{"compound": "TiHf2Se6", "space_group": "C2/m", "method": "PBE+D3(BJ)", "mean atomic volume [Å^3/atom]": 23}
{"compound": "zinc-blende CdSe", "method": "MACE-MPA-0 (machine-learned potential)", "mean atomic volume [Å^3/atom]": 30, "measured": "CdSe (P63mc): volume = 28.05 Å³/atom (diffraction)"}
{"compound": "NiK2F6", "space_group": "Fm-3m", "method": "r²SCAN", "mean atomic volume [Å^3/atom]": 14}
{"compound": "rhombohedral Sn2K2O3", "space_group": "R-3m", "method": "PBE+D3(BJ)", "mean atomic volume [Å^3/atom]": 21, "measured": "volume = 21.28 Å³/atom (diffraction)"}
{"compound": "Sc2S3", "space_group": "C2/m", "method": "PET-OMat-S (machine-learned potential)", "mean atomic volume [Å^3/atom]": 21}
{"compound": "HgTeWO6", "space_group": "P-421m", "method": "GGA-PBE", "mean atomic volume [Å^3/atom]": 15}
{"compound": "GaInAsSb", "space_group": "Pmn21", "method": "PET-MAD-S 1.6 (machine-learned potential)", "mean atomic volume [Å^3/atom]": 28}
{"compound": "GaTeCl", "space_group": "Pnnm", "method": "r²SCAN+D3(BJ)", "mean atomic volume [Å^3/atom]": 29, "measured": "volume = 28.80 Å³/atom (diffraction)"}
{"compound": "TiHfSr2O6", "space_group": "P4/mmm", "method": "LDA+U", "mean atomic volume [Å^3/atom]": 13}
{"compound": "Mo2GeSi3", "space_group": "Amm2", "method": "PET-MAD-S 1.6 (machine-learned potential)", "mean atomic volume [Å^3/atom]": 14}
{"compound": "CuCo6", "space_group": "R-3m", "method": "GGA-PBEsol", "mean atomic volume [Å^3/atom]": 11}
{"compound": "NiPt2Fe", "space_group": "R3m", "method": "EAM (force field)", "mean atomic volume [Å^3/atom]": 13}
{"compound": "CuAgBaO2", "space_group": "C2/c", "method": "r²SCAN", "mean atomic volume [Å^3/atom]": 17}
{"compound": "Zr2Ag", "space_group": "I4/mmm", "method": "PET-MAD-S 1.6 (machine-learned potential)", "mean atomic volume [Å^3/atom]": 21, "measured": "volume = 21.08 Å³/atom (diffraction)"}
{"compound": "NiW2TiGe8", "space_group": "Pm", "method": "GGA-PBEsol", "mean atomic volume [Å^3/atom]": 16}
{"compound": "Ni2CdO4", "space_group": "Fd-3m", "method": "MACE-MPA-0 (machine-learned potential)", "mean atomic volume [Å^3/atom]": 11}